Simulation summary

When ZnS (10-layer polytype, P63mc) is measured, the volume is 19.76 Å³/atom (diffraction).
Task: estimate the GGA-PBE result for ZnS (P3m1).
Answer: volume 20.2 Å³ per atom

Q: What does GGA-PBE give for Hf5ZrN6 (P-6m2)?
A: The volume is 11.8 Å³ per atom.

Task: estimate the GGA-PBE result for BAl2N3 (P3m1).
Answer: volume 9.1 Å³ per atom

Q: What does PET-OMat-S (machine-learned potential) give for CoAu2Ag (C2/m) (+0.8% uniaxial strain along [100])?
A: The volume is 16.5 Å³ per atom.

Experimentally, unstrained SiO2 (C2221) has a volume of 15.08 Å³/atom (diffraction).
Q: What does Tersoff (force field) give for orthorhombic tridymite (SiO2) (C222_1) (+2% biaxial strain in the (001) plane)?
A: The volume is 16.1 Å³ per atom.

Q: What does GFN1-xTB (tight binding) give for ordered Ge0.125Si0.875 (Pm) (-2.4% uniaxial strain along [001])?
A: The volume is 22.0 Å³ per atom.

Task: estimate the rigid-ion Morse (force field) result for ordered Sn0.5Si0.5O2 (R-3m).
Answer: volume 22.5 Å³ per atom

Task: estimate the MACE-MPA-0 (machine-learned potential) result for Ge2Bi2SeSTe3 (Cm) (at 2 GPa).
Answer: volume 29.1 Å³ per atom